Calculated properties

δ-Sb$_2$Te was studied in optB88-vdW, where its density of states within about 0.4 eV of the Fermi level equals 0.152 states/eV per atom.
Ca2NiO4 (Fd-3m) was studied in DFT (PBEsol), where its shear modulus (Hill average) equals 49.79 GPa, its Young's modulus (Hill average) equals 131.1 GPa, its elastic constant C11 equals 208.1 GPa, its elastic constant C12 equals 74.89 GPa, its elastic constant C44 equals 40.93 GPa and its largest spin moment on one atom equals 1.954 μB.
Within DFT (r2SCAN), v$_\text{Ta}^{×}$ in TaPd$_5$Zn$_4$ (P4/mmm) (simulation box of 40 atoms) is found to have a largest shift of a host atom of 0.116 Å.
In$_3$Ga$_3$S$_2$Te$_4$ (Cm) was studied in MS-PBEl, where its mean electron mass equals 0.34 m_e.
Within DFT (r2SCAN), Ge$_\text{i}^{×}$ in Cd$_4$GeSiO$_8$ (P2/m) (simulation box of 28 atoms) is found to have a largest shift of a host atom of 0.567 Å.
Within hybrid DFT (HSE06), Ga$_5$PAs$_3$Sb (Cm) is found to have a shortest distance between two atoms of 2.371 Å.
Within DFT (PBEsol), Ag$_\text{Sr}$ in SrWO$_4$ (C2/c) (substitution level 1/4) is found to have a substitution energy of 8.60 eV.
RhNi(100) (I4$_1$/amd) (3.6-Å-thick slab) was studied in hybrid DFT (HSE06), where its density of states within about 0.2 eV of the Fermi level equals 0.303 states/eV per atom, its spin polarisation near the Fermi level equals -5.41 % and its largest spin moment on one atom equals 1.321 μB.
Within OFR2, MoN (P3m1) is found to have a density of states within about 0.4 eV of the Fermi level of 0.570 states/eV per atom.
The (11-20) surface of RbNaTeBr6 (P312) (3.7 Å film) was studied in DFT (PBEsol), where its work function equals 5.95 eV.
L10 CoNi(110) (P4/mmm) (3.4-Å-thick slab) was studied in DFT-LDA, where its net moment equals 1.24 μB/atom.
Within DFT (r2SCAN), Nb$_4$GaC$_2$P(11$\bar{2}$0) (P$\bar{6}$m2) (8.0-Å-thick slab) is found to have a surface energy of 2.56 J/m2.
Within BEEF-vdW, Va$_\text{Rh}^{×}$ in V$_6$RhCo (Pm$\bar{3}$) (32-atom supercell, referenced to the pure elements) (remark: doubtful: it includes the strain energy of another functional's geometry) is found to have a defect formation energy of 4.14 eV.
Within DFT (r2SCAN), Yb$_2$GdIn$_3$ (P$\bar{3}$m1) is found to have a volume of 26.8 Å³/atom.
Within r2SCAN+D3(BJ), CaCuZnAl(11$\bar{2}$0) (R3m) (8.5-Å-thick slab) (remark: doubtful: it includes the strain energy of another functional's geometry) is found to have a surface energy of 1.32 J/m2.
Nb4WGe3 (I4/mcm) was studied in PET-OMat-S (machine-learned potential), where its lowest optical phonon at the zone centre (negative if imaginary) equals 81.34 cm⁻¹.
Within rVV10, a free-standing 2D crystal of In$_2$ZrSe$_3$ (P2$_1$/m) (1L nanosheet) is found to have an electron affinity of 3.95 eV.
Within optB88-vdW, a (111) thin film of VPd$_3$ (t ≈ 11 Å, outermost Pd atoms replaced with Pt) is found to have a density of states within about 0.2 eV of the Fermi level of 1.022 states/eV per atom, a spin polarisation near the Fermi level of 67.99 % and a largest spin moment on one atom of 1.421 μB.
rutile PbO$_2$ was studied in mBJ, where its calculated gap between filled and empty levels equals 0.000 eV.
Ti$_3$NbCo$_8$Al$_4$ (Pm$\bar{3}$m) was studied in DFT (PBEsol), where its energy of formation equals -0.59 eV/atom.
Sr$_\text{Ba}$ in Ba$_2$ZnSn (Fm$\bar{3}$m) (substitution level 1/16) was studied in PET-OMat-S (machine-learned potential), where its substitution energy equals -0.01 eV.
Within DFT (r2SCAN), Pt is found to have a volume of 15.3 Å³/atom. As measured, it has a volume of 15.09 Å³/atom (diffraction).
As$_\text{Ti}$ in ilmenite-type MgTiO$_3$ (substitution level 1/8) was studied in hybrid DFT (HSE06), where its calculated widest gap near the Fermi level equals 3.036 eV, its calculated gap between filled and empty levels equals 1.282 eV, its net spin moment of the cell equals 1 μB and its largest spin moment on one atom equals 0.273 μB. Experiment gives undoped MgTiO3 (R-3) a band gap of 3.7 eV (298 K).
Within DFT (PBEsol), Ti5TaIn4 (P4/mmm) (remark: without LO-TO splitting) is found to have a top optical phonon of 244 cm-1.